Computed values

Within r²SCAN+U, V2O3F (Cmcm) is found to have a Curie-Weiss temperature θCW of -31 K. When V2O3F (rutile, P42/mnm) is measured, the Curie-Weiss temperature is -70 K.

Within r²SCAN+U, orthorhombic Li5NiCl8 (Cmmm, no. 65) is found to have a Curie-Weiss temperature θCW of 4.6 K.

monoclinic KFeCr2O7(O2) (P2_1/m, no. 11) was studied in r²SCAN+U, where its Curie-Weiss temperature θCW equals 3.3 K.

Y2CoGe2 (C2/m) was studied in r2SCAN, where its Curie-Weiss temperature θCW equals 133 K.

Within r²SCAN+U, BaVMo2O8 (P-3m1) is found to have a Curie-Weiss temperature θCW of 23 K.

Within r2SCAN, trigonal SrPdCr2O8 (P-3, no. 147) is found to have a Curie-Weiss temperature θCW of 106 K.

monoclinic Rb3NiO3 (C2/m, no. 12) was studied in r²SCAN+U, where its Curie-Weiss temperature θCW equals 18 K.

Within r²SCAN+U, Gd5V2O12 (C2) is found to have a Curie-Weiss temperature θCW of -16 K.

CoC6O2N6H8 (C2/m) was studied in r²SCAN+rVV10, where its Curie-Weiss temperature θCW equals -2.7 K.

Within r²SCAN+U, EuNiGe2 (Cmcm) is found to have a Curie-Weiss temperature θCW of -46 K.

Cu3Mn2F12·12H2O (P-1) was studied in r²SCAN+U, where its Curie-Weiss temperature θCW equals -3.4 K.

Within r²SCAN+U, trigonal AlV2F9 (P-3m1, no. 164) is found to have a Curie-Weiss temperature θCW of -62 K.

monoclinic KFeHfS3 (P2_1/m, no. 11) was studied in r2SCAN, where its Curie-Weiss temperature θCW equals -744 K.

Within r²SCAN+U, triclinic NiV2O6 (P-1, no. 2) is found to have a Curie-Weiss temperature θCW of 11 K. In experiments on NiV2O6 (P-1), the Curie-Weiss temperature is 6.8 K (for Ni, from a Curie–Weiss fit, on a polycrystal).

Within r2SCAN, orthorhombic Sc5ZrZn6 (Cmmm, no. 65) is found to have a Curie-Weiss temperature θCW of 89 K.

monoclinic GdCrBr6 (C2, no. 5) was studied in r²SCAN+U+rVV10, where its Curie-Weiss temperature θCW equals -0.79 K.